Simulation summary

## tetragonal RhZr8 (I4/mmm), in the unit cell of Nb8Rh
r2SCAN+D3(BJ) results
density of states within about 0.2 eV of the Fermi level: 1.109 states/eV per atom

## hexagonal Al3Ru (P6_3/mmc), -1% equibiaxial strain in (11-20)
r2SCAN+rVV10 results
density of states within about 0.2 eV of the Fermi level: 0.249 states/eV per atom

## tetragonal Ru2LaSrGe2 (P4mm), +2.25% shear, axes [100] and [001]
MACE-MPA-0 (machine-learned potential) results
energy relative to the unstrained cell: 0.962 meV/atom
shear stress: 0.596 GPa

## monoclinic SnHgLi2SSe3 (Cm)
PBEsol results
formation energy: -0.69 eV/atom

## stannite-type CZGeSe, +1% equibiaxial strain in (100)
LDA results
volume: 21.1 Å³/atom
lab value: unstrained Cu2ZnGeSe4 (I-42m): volume 21.73 Å³/atom (diffraction)

## In6AlAs6P (R3m), -3% biaxial strain in the (0001) plane, other dimensions held
PBEsol results
energy relative to the unstrained cell: 23.36 meV/atom
mean in-plane stress, positive in tension: -4.902 GPa

## triclinic C18H12CuS12 (P-1)
r2SCAN+D3(BJ) results
density of states within about 0.4 eV of the Fermi level: 0.135 states/eV per atom

## tetragonal CuNi2Au4Co (P4mm)
EAM (force field) results
elastic constant C44: 66.71 GPa
Poisson's ratio (Hill average): 0.378
longitudinal speed of sound in a polycrystal: 3.604 km/s
transverse speed of sound in a polycrystal: 1.597 km/s
elastic Debye temperature: 222.0 K